- hexagonal ThRh2 (space group P6_3/mmc), external pressure of 4.5 GPa: r2SCAN+SOC cell volume per atom 18.4 Å^3/atom; vs measured: ThRh2 (P63/mmc) at ambient pressure: volume 18.09 Å³/atom (diffraction)
- monoclinic ordered In2S2.5Se0.5 (space group C2), +1.6% (010) biaxial strain: PBE a-axis length 11.84 Å, cell parameter along the b axis 6.585 Å, lattice parameter c 7.319 Å, density 4.877 g/cm3, mean nearest-neighbour (NN) spacing 2.601 Å, shortest bond length from Se to its first coordination sphere 2.745 Å
- tetragonal MoFeB2 (space group I4_1md): SevenNet-0 (machine-learned potential) lowest optical phonon frequency at Γ (imaginary shown as negative) 77.38 cm^-1
- rhombohedral AgGaOTe (space group R3m), external pressure of 8 GPa: MACE-MPA-0 (machine-learned potential) cell volume per atom 16.6 Å^3/atom
- trigonal ZnAl2CGe (space group P3m1): PBE DOS within ~0.2 eV of E_F 0.405 states/eV per atom
- rhombohedral SrSc2TiO6 (space group R3): MACE-MPA-0 (machine-learned potential) bulk modulus B_0 137 GPa
- MgCdZn2S4 (space group Cm): PBEsol cell volume per atom 21.4 Å^3/atom
- GaNbC2 (space group P63mc), +1.5% biaxial strain in the (11-20) plane: PBEsol lowest optical phonon frequency at Γ (imaginary shown as negative) 79.77 cm^-1
- tetragonal Na2TaNbO6 (space group P4/mmm): PBE a-axis length 3.977 Å, lattice parameter c 7.954 Å, density 5.488 g/cm3, mean nearest-neighbour (NN) spacing 2.149 Å
- monoclinic TiRuCN (space group Cm): PBE (remark: doubtful: it includes the strain energy of another functional's geometry) ΔE_f -0.35 eV/atom
- rhombohedral GePtF6 (space group R-3m): GLLB-SC calculated E_g (direct) 3.195 eV
- hexagonal MoVS4 (space group P-6m2), external pressure of 0.5 GPa: rev-vdW-DF2 calculated bandgap energy 0.00 eV
- tetragonal ordered Cd0.5Hg0.5Te (space group P-4m2), +2% (100) biaxial strain, out-of-plane dimension fixed: Stillinger-Weber (force field) lowest optical phonon frequency at Γ (imaginary shown as negative) 63.17 cm^-1
- orthorhombic SrCoOTe (space group Cmcm): MACE-MPA-0 (machine-learned potential) (remark: doubtful: it relaxed to a cell whose proportions differ from the given one's by over 8%) cell volume per atom 24.3 Å^3/atom
- rhombohedral Pb3PtS8 (space group R-3m): PBE lowest optical phonon frequency at Γ (imaginary shown as negative) 40.18 cm^-1
- orthorhombic Na3SbAs2Br2 (space group Fmm2): PBEsol ΔE_f -0.60 eV/atom